First-principles data

[HSE06] CdSeTe3Zn3 [Pmm2]: computed band gap Eg = 1.95 eV
[HSEsol] gallium nitride (GaN) [P63/mmc], pressurized to 1.5 GPa: computed band gap Eg = 2.29 eV [experiment: GaN (P63mc) at ambient pressure: band gap = 3.39 eV (bulk)]
[GW (G0W0@LDA)] perovskite-type rubidium niobate [Amm2]: computed band gap Eg = 3.68 eV
[PW91] NiPd2PtSi4 [Pm], -2.4% (001) biaxial strain: computed band gap Eg = 0.00 eV
[PBEsol] AlGa2InP4 [Amm2], -1% (100) biaxial strain: computed band gap Eg = 1.19 eV
[LDA] Al2AsCTl [P4mm]: computed band gap Eg = 0.00 eV
[HSE06@PBE] MgO4Zn3 [Pmm2], -3% (001) biaxial strain: computed band gap Eg = 2.99 eV [experiment: Mg0.25Zn0.75O (alloy, wurtzite, P63mc): band gap = 3.8 eV (film, 300 K, optical absorption)]
[SCAN] PbSi5Ge4C2 [Cm], +1.5% biaxial strain in the (001) plane, other dimensions held: computed band gap Eg = 0.00 eV
[HSE06@PBE] S3SeSn4 [Imm2]: computed band gap Eg = 0.64 eV [experiment: SnS0.75Se0.25 (alloy, orthorhombic, Pnma): smallest direct gap = 1.2 eV (film, UV-Vis transmission)]
[PBEsol] CrO4W [P-421m], +3% biaxial (110) strain at constant perpendicular cell length: computed band gap Eg = 0.00 eV
[LDA] HfSnSi2O8 [I-4m2]: computed band gap Eg = 2.28 eV
[GW (G0W0@PBEsol)] rhombohedral aluminium fluoride: computed band gap Eg = 12.57 eV [experiment: band gap = 11.0 eV (approximate value)]
[PBE] MnSn2Zr [Pmm2], AFM, alternating (100) planes: computed band gap Eg = 0.00 eV
[PBE] ScAgO2 [R3m]: computed band gap Eg = 1.80 eV [experiment: ScAgO2 (R-3m): optical gap = 3.8 eV (powder, diffuse reflectance)]
[revTPSS] Hf2NbO8Zr [Amm2]: computed band gap Eg = 0.00 eV
[rVV10] Al2InN4Sc [P3m1], -1% (10-10) biaxial strain: computed band gap Eg = 1.52 eV
[HSE06] kesterite CZTS: computed band gap Eg = 1.32 eV
[GLLB-SC] AgTe2Y [P-421m] (remark: doubtful: the k-points may have missed a band edge, or a crossing of bands): computed band gap Eg = 1.66 eV
[PBEsol] titanium dioxide (TiO2) [P42/mnm], in the GeO2 lattice: computed band gap Eg = 1.86 eV [experiment: unstrained TiO2 (rutile, P42/mnm): band gap = 3.1 eV]
[LDA] cubic zinc sulphide, +1.5% (001) biaxial strain: computed band gap Eg = 1.66 eV [experiment: unstrained ZnS (sphalerite, F-43m): band gap = 3.7 eV (0 K)]
[PBEsol] Cd2MgTe4Zn [P2221]: computed band gap Eg = 1.15 eV
[r2SCAN] perovskite lanthanum yttrium oxide: computed band gap Eg = 5.06 eV
[PBE] Hf2NbTe8Zr [P-3m1]: computed band gap Eg = 0.00 eV
[HSE06] HfN8Si5 [I-4]: computed band gap Eg = 4.69 eV
[PBEsol] CrHfN3Ti [P3m1], +1% (0001) biaxial strain: computed band gap Eg = 0.00 eV
[HSE06] TlGaS2 [P-6m2]: computed band gap Eg = 1.01 eV [experiment: TlGaS2 (monoclinic layered, C2/c): band gap = 2.55 eV (10 K)]
[GW (G0W0@PBE)] Mg2ZnO3 [P-3m1], +1.5% biaxial strain in the (0001) plane: computed band gap Eg = 4.88 eV
[PBEsol] LaP2Pd2 [I4/mmm]: computed band gap Eg = 0.00 eV
[PBE+D3(BJ)] MgSb2Sn [R3m]: computed band gap Eg = 0.00 eV
[r2SCAN] epsilon-titanium hydride [I4/mmm], +1.6% biaxial (001) strain at constant perpendicular cell length: computed band gap Eg = 0.00 eV [experiment: unstrained TiH2 (Fm-3m): band gap = 0 eV (metallic, no gap)]
[GW (G0W0@PBE)] RbAu3Se2 [P-3m1]: computed band gap Eg = 2.36 eV
[PBEsol] In2N4ScY [Pmmm], +2% uniaxial strain parallel to [001]: computed band gap Eg = 0.00 eV